{"compound": "Li2CGe", "space_group": "P63/mmc", "method": "DFT-PBE", "remark": "doubtful", "DOS within ~0.2 eV of E_F [states/eV per atom]": 0.375}
{"compound": "WMoC", "space_group": "R3m", "method": "WC", "DOS within ~0.2 eV of E_F [states/eV per atom]": 0.484, "⟨v_F⟩ [10⁵ m/s]": 5.868}
{"compound": "hcp Zn", "method": "DFT (r2SCAN)", "DOS within ~0.2 eV of E_F [states/eV per atom]": 0.166, "polarization-averaged intraband plasma energy [eV]": 9.293, "Drude plasma frequency for light polarized in the basal plane [eV]": 8.546, "Drude plasma frequency for light polarized along c [eV]": 10.63, "(ρλ)_avg over directions [10⁻¹⁶ Ω m²]": 9.377, "resistivity–mean free path product in the basal plane [10⁻¹⁶ Ω m²]": 10.66, "measured": "plasma energy = 10 eV"}
{"compound": "ordered MoSb0.5P0.5", "space_group": "P-6m2", "method": "DFT (LDA)", "DOS within ~0.2 eV of E_F [states/eV per atom]": 0.577, "⟨v_F⟩ [10⁵ m/s]": 4.938}
{"compound": "rutile IrO2", "method": "DFT (r2SCAN)", "DOS within ~0.2 eV of E_F [states/eV per atom]": 0.478}
{"compound": "Sb4C3", "space_group": "R-3m", "method": "DFT-PBEsol", "DOS within ~0.2 eV of E_F [states/eV per atom]": 0.247, "isotropic shear modulus μ (Hill approximation) [GPa]": 39.28, "Hill-averaged Young's modulus [GPa]": 97.18, "elastic modulus C11 [GPa]": 173.7, "elastic modulus C12 [GPa]": 52.06, "elastic modulus C13 [GPa]": 19.94}
{"compound": "NaCu2", "space_group": "P6/mmm", "method": "DFT-PBEsol", "DOS within ~0.2 eV of E_F [states/eV per atom]": 0.274, "⟨v_F⟩ [10⁵ m/s]": 10.04, "elastic modulus C11 [GPa]": 98.67, "elastic modulus C12 [GPa]": 52.96, "elastic modulus C13 [GPa]": 32.72, "elastic modulus C33 [GPa]": 13.89}
{"compound": "A15 Nb3Sn", "space_group": "Pm-3n", "system": "+1% biaxial strain in the (001) plane", "method": "DFT (r2SCAN)", "DOS within ~0.2 eV of E_F [states/eV per atom]": 1.212, "mean biaxial stress (tension positive) [GPa]": 1.632}
{"compound": "ZrNi2Sn", "space_group": "Fm-3m", "method": "DFT (LDA)", "DOS within ~0.2 eV of E_F [states/eV per atom]": 0.552, "⟨v_F⟩ [10⁵ m/s]": 3.874}
{"compound": "CaPt5", "space_group": "P6/mmm", "method": "DFT (LDA)", "DOS within ~0.2 eV of E_F [states/eV per atom]": 0.577}
{"compound": "alpha-Hf", "method": "DFT-PBE", "DOS within ~0.2 eV of E_F [states/eV per atom]": 0.797, "⟨v_F⟩ [10⁵ m/s]": 3.630, "isotropic shear modulus μ (Hill approximation) [GPa]": 56.56, "Hill-averaged Young's modulus [GPa]": 144.6, "elastic modulus C11 [GPa]": 182.8, "elastic modulus C12 [GPa]": 70.36, "measured": "shear modulus = 55.8 GPa (single crystal, Hill average of measured single-crystal constants), Young's modulus = 138 GPa (hexagonal, 298 K), C11 = 181.1 GPa (single crystal, 298 K), C12 = 77 GPa (experimental value quoted from Landolt-Börnstein)"}
{"compound": "H-phase Ti2AlN", "system": "at a pressure of 15 GPa", "method": "DFT-PBE", "DOS within ~0.2 eV of E_F [states/eV per atom]": 0.438}
{"compound": "Nb2CN", "space_group": "P-6m2", "system": "constrained to the Zr2CN lattice", "method": "DFT-PBE", "DOS within ~0.2 eV of E_F [states/eV per atom]": 0.486}
{"compound": "δ-WC", "system": "under uniaxial strain of +2.4% in the [0001] direction", "method": "DFT-PBE", "DOS within ~0.2 eV of E_F [states/eV per atom]": 0.136, "polarization-averaged intraband plasma energy [eV]": 3.051, "Drude plasma frequency for light polarized in the basal plane [eV]": 2.782, "Drude plasma frequency for light polarized along c [eV]": 3.527, "(ρλ)_avg over directions [10⁻¹⁶ Ω m²]": 29.10, "resistivity–mean free path product in the basal plane [10⁻¹⁶ Ω m²]": 32.57}
{"compound": "TiHfCP", "space_group": "P3m1", "method": "DFT-PBEsol", "DOS within ~0.2 eV of E_F [states/eV per atom]": 0.586, "⟨v_F⟩ [10⁵ m/s]": 3.003, "isotropic shear modulus μ (Hill approximation) [GPa]": 62.66, "Hill-averaged Young's modulus [GPa]": 168.7, "elastic modulus C11 [GPa]": 308.2, "elastic modulus C12 [GPa]": 107.7}
{"compound": "W4Al2CN", "space_group": "P-3m1", "method": "WC", "DOS within ~0.2 eV of E_F [states/eV per atom]": 0.751}
{"compound": "hexagonal close-packed Ag", "system": "at a pressure of 4.5 GPa", "method": "PBE+rVV10L", "DOS within ~0.2 eV of E_F [states/eV per atom]": 0.278, "⟨v_F⟩ [10⁵ m/s]": 13.43, "polarization-averaged intraband plasma energy [eV]": 9.117, "Drude plasma frequency for light polarized in the basal plane [eV]": 9.134, "Drude plasma frequency for light polarized along c [eV]": 9.083, "(ρλ)_avg over directions [10⁻¹⁶ Ω m²]": 8.230, "measured": "Ag (Fm-3m) at ambient pressure: plasma energy = 8.88 eV (Drude fit to reflectance), plasma energy = 9 eV (approximate, Drude plasma energy), plasma energy = 8.9 eV (Drude fit to optical data)"}
{"compound": "D022-TiGa3", "space_group": "I4/mmm", "method": "DFT (r2SCAN)", "DOS within ~0.2 eV of E_F [states/eV per atom]": 0.332, "⟨v_F⟩ [10⁵ m/s]": 6.027}
{"compound": "AlB2-type LuB2", "space_group": "P6/mmm", "method": "DFT-PBEsol", "DOS within ~0.2 eV of E_F [states/eV per atom]": 0.289, "⟨v_F⟩ [10⁵ m/s]": 6.908, "polarization-averaged intraband plasma energy [eV]": 5.900, "Drude plasma frequency for light polarized in the basal plane [eV]": 6.021, "Drude plasma frequency for light polarized along c [eV]": 5.652, "(ρλ)_avg over directions [10⁻¹⁶ Ω m²]": 10.04}
{"compound": "CrB-type NiB", "system": "+3% biaxial strain in (001), no Poisson relaxation", "method": "DFT (r2SCAN)", "DOS within ~0.2 eV of E_F [states/eV per atom]": 0.297, "⟨v_F⟩ [10⁵ m/s]": 4.537, "polarization-averaged intraband plasma energy [eV]": 4.870, "(ρλ)_avg over directions [10⁻¹⁶ Ω m²]": 11.21, "strain energy [meV per atom]": 26.26, "mean biaxial stress (tension positive) [GPa]": 16.52}
{"compound": "fluorite-type CoSi2", "space_group": "Fm-3m", "method": "DFT-PBEsol", "DOS within ~0.2 eV of E_F [states/eV per atom]": 0.339, "⟨v_F⟩ [10⁵ m/s]": 7.517, "polarization-averaged intraband plasma energy [eV]": 6.447, "(ρλ)_avg over directions [10⁻¹⁶ Ω m²]": 9.220, "measured": "plasma energy = 5.8 eV (optical)"}
{"compound": "A15 Zr3Sn", "space_group": "Pm-3n", "method": "DFT (r2SCAN)", "DOS within ~0.2 eV of E_F [states/eV per atom]": 1.315}
{"compound": "TaIr2Al", "space_group": "P4/mmm", "method": "DFT (LDA)", "DOS within ~0.2 eV of E_F [states/eV per atom]": 0.412, "⟨v_F⟩ [10⁵ m/s]": 7.266}
{"compound": "TaW2CN2", "space_group": "P-6m2", "method": "rVV10", "DOS within ~0.2 eV of E_F [states/eV per atom]": 0.330}
{"compound": "NaAu", "space_group": "Fd-3m", "method": "DFT (LDA)", "DOS within ~0.2 eV of E_F [states/eV per atom]": 0.294, "⟨v_F⟩ [10⁵ m/s]": 7.993}
{"compound": "purple plague (AuAl2)", "space_group": "Fm-3m", "system": "-1% biaxial strain in the (001) plane", "method": "AM05", "DOS within ~0.2 eV of E_F [states/eV per atom]": 0.298, "⟨v_F⟩ [10⁵ m/s]": 10.98, "strain energy [meV per atom]": 1.266, "mean biaxial stress (tension positive) [GPa]": -1.198}
{"compound": "ordered W0.25Mo0.75N", "space_group": "P-6m2", "method": "DFT-PBE", "DOS within ~0.2 eV of E_F [states/eV per atom]": 0.362}
{"compound": "TiRuAgCu", "space_group": "I-4m2", "method": "DFT-PBE", "remark": "doubtful", "DOS within ~0.2 eV of E_F [states/eV per atom]": 0.412}
{"compound": "PtCoO2 delafossite", "method": "DFT (LDA)", "DOS within ~0.2 eV of E_F [states/eV per atom]": 0.213, "⟨v_F⟩ [10⁵ m/s]": 5.330}
{"compound": "CoAl3", "space_group": "P4/mmm", "method": "rSCAN", "DOS within ~0.2 eV of E_F [states/eV per atom]": 0.399, "⟨v_F⟩ [10⁵ m/s]": 6.281}
{"compound": "D022 VAl3", "space_group": "I4/mmm", "method": "DFT (r2SCAN)", "DOS within ~0.2 eV of E_F [states/eV per atom]": 0.157, "⟨v_F⟩ [10⁵ m/s]": 2.247}
{"compound": "AlNi", "space_group": "P-3m1", "method": "DFT-PBEsol", "DOS within ~0.2 eV of E_F [states/eV per atom]": 0.664, "⟨v_F⟩ [10⁵ m/s]": 3.852}